A V_N (q = 0) center in willemite-II Si₃N₄ (N-rich case, periodic cell with 28 atoms) was studied in r2SCAN (remark: doubtful: it includes the strain energy of another functional's geometry), where its ΔE_f equals 6.0 eV.
Within PBEsol+D3(BJ), CuPt-type InGaP₂ is found to have a calculated lowest direct bandgap of 0.697 eV. Experiment gives it a band gap of 1.85 eV (CuPt-ordered, 298 K, ordered alloy, smallest gap observed).
Cs₂PbGeBr₆ (Fm3̄m, no. 225) was studied in PET-OMat-S (machine-learned potential), where its average volume per atom equals 39 A^3/atom.
A V_Ni (q = 0) center in CeNiAs (P6₃/mmc, no. 194) (cell size N_atoms = 24) was studied in PBEsol, where its mean radial displacement of the defect's first coordination shell (positive outward) equals -0.036 Å and its maximum atomic displacement in the host lattice equals 0.036 Å.
Within r²SCAN+D4, KAg₂AsO₄ (I4̄2m, no. 121) is found to have a formation energy from the elements of -1.2 eV atom⁻¹.
Al₂B₂P₃N (P3m1, no. 156) was studied in r2SCAN, where its calculated band-gap energy equals 0.0 eV.
A Ti_Hf (q = 0) center in Hf₂WTiC₄ (C2/m, no. 12) (32-atom supercell, referenced to the pure elements) was studied in PBE, where its ΔE_f equals 0.2 eV.
A V_N (q = 0) center (next to 4 Nb and 2 Ta) in TaNbN₂ (Pmma, no. 51) (cell size N_atoms = 32) was studied in PBEsol, where its mean density of states in a window of roughly ±0.4 eV centred on E_F equals 0.280 states/eV per atom.
TaMoSe₄ (Cm, no. 8) was studied in r2SCAN, where its mean density of states in a window of roughly ±0.2 eV centred on E_F equals 0.499 states/eV per atom.
K5Ca2Bi3 (I4/mmm) was studied in PBE (remark: doubtful), where its Voigt–Reuss–Hill shear modulus equals 9.93 GPa, its Hill Young's modulus E_H equals 24.58 GPa, its c11 equals 29.86 GPa, its c12 equals 10.33 GPa, its c13 equals 9.14 GPa and its c33 equals 24.31 GPa.
NbWGeSi₃ (Amm2, no. 38) was studied in PBEsol, where its lattice constant a equals 4.609 Å, its cell length b equals 4.604 Å, its cell length c equals 8.074 Å, its mass density equals 8.405 g/cm^3, its mean distance to the closest neighbouring atom equals 2.650 Å and its shortest interatomic distance equals 2.639 Å.
Mg2Ag3In3 (P-6m2) was studied in PBEsol (remark: doubtful), where its mean density of states in a window of roughly ±0.4 eV centred on E_F equals 0.338 states/eV per atom.
A Na_Ga (q = 0) center in NaGaSe₂ (I4/mcm, no. 140) (32-atom supercell, referenced to the pure elements) was studied in r2SCAN, where its ΔE_f equals 2.2 eV.
Within PBE, the (11-20) surface of AuGaTe2 (R3m) (9.1 Å film) is found to have a calculated band-gap energy of 0.7 eV.
Within r2SCAN, a nanosheet of Bi₄Te₅S is found to have a calculated band-gap energy of 1.3 eV.
Within HSEsol, Sn₇PbS₂Se₂Te₄ (P1, no. 1) (remark: doubtful: the gap is so narrow that the bands may be crossed or inverted) is found to have a calculated band-gap energy of 0.0 eV.
Within PBE+D3(BJ), a nanosheet of WSSe (Cm, no. 8) (number of layers: 2) is found to have a mean distance to the closest neighbouring atom of 2.449 Å, a geometric thickness (center to center of the outermost atoms) of 9.686 Å and an average interlayer spacing of 6.283 Å.
Within PET-OMat-S (machine-learned potential), ZrGe2 (Cmcm) is found to have an average volume per atom of 19 A^3/atom. As measured, it has a volume of 17.78 Å³/atom (diffraction).
GaAlO3 (R3c) was studied in MACE-MPA-0 (machine-learned potential), where its bulk modulus B_0 equals 219 GPa.
Within PBE, the PdNiGe (100) surface (P4/nmm, no. 129) (d_slab = 3.6 Å) is found to have a mean density of states in a window of roughly ±0.2 eV centred on E_F of 0.529 states/eV per atom.
Within vdW-DF-cx, the A-type La₂O₃ (001) surface (d_slab = 18.1 Å) is found to have a valence band maximum below the vacuum level of 5.4 eV.
Within PBEsol, a neutral Ta vacancy in TiTaSi2 (P-6m2) (36-atom cell) is found to have a mean density of states in a window of roughly ±0.4 eV centred on E_F of 0.541 states/eV per atom.
A Li_Se (q = 0) center in Li₃PS₂Se₂ (P4̄2₁m, no. 113) (cell size N_atoms = 32) was studied in PBE (remark: doubtful), where its total magnetic moment per cell equals 0.333 μ_B and its maximum local spin moment equals 0.057 μ_B.
The (10-10) surface of wurtzite GaAs (P63mc) (13.9 Å film) was studied in PBEsol, where its EA equals 4.1 eV. Measurements on GaAs (F-43m) find an electron affinity of 4 eV.